Computed values

At the GFN1-xTB (tight binding) level, Si5Ge3 (P-43m) (-1.5% uniaxial strain along [110]) shows a strain energy E$_{s}$ of 1.836 meV atom⁻¹ and a uniaxial stress σ (positive in tension) of -1.719 GPa. At the r2SCAN level, V$_{2}$MoRu (Fm$\bar{3}$m) (pressure: 6 GPa) (remark: doubtful) shows an average v$_{F}$ of 3.133 10⁵ m/s. According to PBE, ScHf$_{3}$ (P6$_{3}$/mmc) (uniaxial strain ε = -0.8% along [0001]) has a length of lattice vector a of 6.450 Å, a cell parameter along the c axis of 5.006 Å, a density of 10.69 g/cc, an avg. NN distance r$_{NN}$ of 3.119 Å, a min. Sc–1NN distance of 3.121 Å and a distance from Sc to its farthest first-shell neighbor of 3.225 Å. At the LDA level, copper(III) oxide (Pn$\bar{3}$m) (remark: without LO-TO splitting) shows a highest Γ-point phonon frequency of 613 1/cm. According to r2SCAN, PtNi$_{3}$Si$_{4}$ (Pm) (fixed PtNi$_{3}$Ge$_{4}$ cell) has a density of states N(E) averaged over approximately E$_{F}$ ± 0.2 eV of 0.292 states/eV per atom. According to PBEsol, Ni$_{3}$Au (Imm2) ((010)-plane biaxial strain: +1.5%) has a length of lattice vector a of 2.707 Å, a lattice constant b of 8.307 Å, a cell parameter along the c axis of 4.409 Å, a density of 12.50 g/cc, an avg. NN distance r$_{NN}$ of 2.493 Å and a min. Au–1NN distance of 2.571 Å. According to SevenNet-0 (machine-learned potential), SrTe2 (I4/mcm) has a V/N of 35.6 Å³/atom. According to PET-OMat-S+D3(BJ) (machine-learned potential), yttrium sesquichloride (C2/m) has a V/N of 25.4 Å³/atom. According to PBEsol, Pb$_{2}$ZrHfO$_{6}$ (Pm) has a harmonic mean of the directional hole effective masses of 0.567 mₑ and a ΔE relative to Pmm2 of -5.41 meV atom⁻¹. At the PBEsol level, SSeSn3Te (I4mm, tetragonal) (-2% equibiaxial strain in (100)) shows a V/N of 26.8 Å³/atom. According to PBEsol+D3(BJ), CaMgZn$_{4}$As$_{4}$ (P2/m) (remark: without LO-TO splitting) has a highest Γ-point phonon frequency of 257 1/cm. According to PBEsol, FeWSn$_{2}$ (P2$_{1}$) ((010)-plane biaxial strain: +1.6%) has a computed electronic band gap of 0.00 eV. According to PET-OMat-S (machine-learned potential), Na$_{6}$ZnSn$_{2}$ (C2/m) ((010)-plane biaxial strain: +2.4%) has a V/N of 30.1 Å³/atom. In the lab, unstrained Na6ZnSn2 (C2/m) shows a volume of 28.26 Å³/atom (293 K, diffraction). According to PET-OMat-S (machine-learned potential), WHfTe$_{4}$ (P3m1) (remark: doubtful: it includes the strain energy of another functional's geometry) has a formation energy per atom of -0.31 eV atom⁻¹. According to PET-OMat-S (machine-learned potential), BiVSe4 (Cmcm) has a V/N of 32.1 Å³/atom. According to GLLB-SC, ilmenite-type magnesium metagermanate (R$\bar{3}$) (pressure: 2.5 GPa) has a CBM effective mass of 0.42 mₑ. At the PBEsol level, Na6AsBi (P-6m2) shows a V/N of 27.6 Å³/atom. At the PBE level, SnGeO$_{4}$ (Cmmm) ((001)-plane biaxial strain: -1%) shows a lowest zone-centre optic mode frequency (negative when imaginary) of 115.4 1/cm. At the revPBE level, LaMn$_{2}$Si$_{2}$ (I4/mmm) ((001)-plane biaxial strain: -3%) shows a magnetization M of 0.66 μB per atom. Experimentally, LaMn2Si2 (I4/mmm) has a net moment of 0.688 μB/atom (give or take 0.08, the ferromagnetic component of a canted order, at 3 K, by neutron diffraction, on a powder). According to PBEsol, BaHf2O6Sr (P4/mmm, no. 123) (-2% uniaxial strain parallel to [001]) has a V/N of 13.9 Å³/atom. According to r2SCAN, Sn$_{4}$Ge$_{9}$Si$_{3}$ (P3m1) has a V/N of 25.2 Å³/atom. At the PBE level, Tl$_{4}$Ga$_{4}$Se$_{6}$TeS (Amm2) shows a CBM effective mass of 0.36 mₑ. According to LDA, ZrSn$_{2}$SSe$_{5}$ (P3m1) (remark: doubtful: it includes the strain energy of another functional's geometry) has a formation energy per atom of -0.72 eV atom⁻¹. According to MEAM (force field), rock-salt niobium carbide (Fm$\bar{3}$m) ((001)-plane biaxial strain: +0.75%) has a strain energy E$_{s}$ of 2.356 meV atom⁻¹ and a mean biaxial stress (tension positive) of 4.181 GPa.